Calculated properties

Formula; Symmetry; Case; Functional; Remark; Result; experimental value
Sr3Sb2Te2S4; R-3m, No. 166; -; DFT-HSE06; -; theoretical bandgap energy 1.27 eV; -
Hf2ZrN2; P-3c1, No. 165; -; DFT-r2SCAN; -; formation energy -1.56 eV atom⁻¹; -
TaNi3Ir4; I4/mmm, No. 139; -; DFT-r2SCAN; -; "density 17.56 g/cm³; formation energy ΔE_cp relative to the most competing phases 139 meV/atom; atomization energy per atom 6.54 eV atom⁻¹; N(E_F) 0.96 per eV per atom"; -
Li4Mn3Ti5O16; P21; -; r²SCAN+U; -; "largest site-resolved magnetic moment 4.00 Bohr magnetons; net magnetization 0.00 T; energy advantage of parallel spin alignment over the best alternative arrangement -3 meV per magnetic atom"; -
RhSi29N40; Pm; -; DFT-r2SCAN; the magnetic order is undecided; "largest site-resolved magnetic moment 0.40 Bohr magnetons; net magnetization 0.02 T; energy advantage of parallel spin alignment over the best alternative arrangement -1 meV per magnetic atom"; -
Ag24Sb7NS32; Cm, No. 8; (11-1) surface plane; DFT-r2SCAN; -; surface energy per unit area 0.23 J m⁻²; -
Cu2HgSiSe3S; Pmn21; -; DFT-HSE06; -; "theoretical minimum direct band gap 1.24 eV; theoretical electronic band gap E_g with SOC included 1.20 eV"; -
Cu23Ag17; P1, No. 1; fluorine interstitial defect (F_i); DFT-r2SCAN; -; "F binding energy (one added atom) 1.70 eV; relaxation volume Ω_rel of an interstitial fluorine atom 14.1 Å3; total magnetic moment of the cell with one extra F atom relative to the pristine cell 0.00 Bohr magnetons"; -
Ta4Ru; I4/m, No. 87; -; r²SCAN+rVV10; -; V/N 16.9 A^3/atom; -
hafnium indium carbide MAX phase; -; -; r²SCAN+rVV10; -; compression modulus 143 GPa; -
B3 magnesium telluride; -; -; G0W0 from r²SCAN; -; theoretical electronic energy gap E_g in the G0W0 approximation 4.13 eV; band gap = 3.5 eV (quoted in the Experimental column of Table 1)
Ho3ZnN; Pnma, No. 62; -; DFT-r2SCAN; -; V/N 20.6 A^3/atom; -
SrLaAgS3; Pnma, No. 62; -; DFT-r2SCAN; -; V/N 24.0 A^3/atom; -
Mg24Zn7NiTe32; R3m, No. 160; -; r²SCAN+rVV10; -; "rigidity modulus 13 GPa; Young's modulus (Y) 36 GPa"; -
Ca3Au2Bi2; Cmmm, No. 65; (111) surface plane; DFT-r2SCAN; -; surface energy per unit area 0.59 J m⁻²; -
Li2ZrTeO6; R3; (01-15) surface; DFT-r2SCAN; -; surface energy per unit area 1.42 J m⁻²; -